| formula | space group | system | method | remark | result | measured |
|---|---|---|---|---|---|---|
| silver(I) selenide | Pnma | start: HSE06 | GW (G₀W₀@HSE06) | - | calculated band gap 0.2 eV | Ag2Se (P212121): band gap 0.2 eV (polycrystal) |
| BaSnS2 | P21/c | (100)-oriented surface | DFT-r2SCAN | - | surface energy 0.3 J/m² | - |
| KFeMo2O8 | C2/c | - | r2SCAN+U | - | net moment 0.0 μB per atom | - |
| Be8Sn8BiAs12P3 | C2 | (001) surface | DFT-r2SCAN | - | surface energy 0.9 J/m² | - |
| YAu3 | Pmmn | - | DFT-r2SCAN | - | shear modulus 28 GPa; Young's modulus 78 GPa | - |
| GeTeS | P21/c | - | r2SCAN+rVV10 | - | energy of formation -0.2 eV per atom | - |
| SrAg2SiS4 | I222 | - | HSE06 with spin-orbit coupling where it matters, averaged at 300 K, over all directions | - | mean hole mass in HSE06 0.42 mₑ | - |
| ordered GaSe0.5S0.5 | P3m1 | - | G₀W₀@r2SCAN | - | calculated band gap by G0W0 2.03 eV | - |
| URh2Sn | Pnma | - | DFT-r2SCAN | - | shear modulus 39 GPa; Young's modulus 109 GPa | - |
| fergusonite terbium orthotantalate | - | - | DD-r2SCANH | 4f levels left out | excess of the least direct gap over the band gap by DD-r2SCANH 0.18 eV | - |
| tetradymite-type Bi2Te2Se | R-3m | - | vdW-DF-cx | - | density 7.80 g/cm³; energy above competing phases -12 meV/atom | density 7.5 g/cm³ (kawazulite) |
| Ba24ZrSn7O40 | I-4m2 | - | DFT-HSE06 | - | calculated band gap with spin-orbit coupling 3.03 eV; density 6.06 g/cm³; energy above competing phases 110 meV/atom | - |
| AlAsO3 | R-3 | - | HSE06 with spin-orbit coupling where it matters, at 300 K | - | density-of-states mass of the electrons in HSE06 4.88 mₑ | - |
| In5As3Se3 | Cm | (101) surface | DFT-r2SCAN | - | surface energy 0.5 J/m² | - |
| HgGaSbTe | R3m | interstitial Cu (Cu(i)) | the study of a defect (r2SCAN+rVV10, against HSE06's band edges) | - | defect's formation energy in mid-gap, under the growth that favours it 0.73 eV; interstitial's formation energy in mid-gap, from its element 0.70 eV | - |
| SrCoGe3 | I4mm | (112)-oriented surface | RPA, on RPBE's structures | - | adsorption energy of CO in the RPA -1.67 eV | - |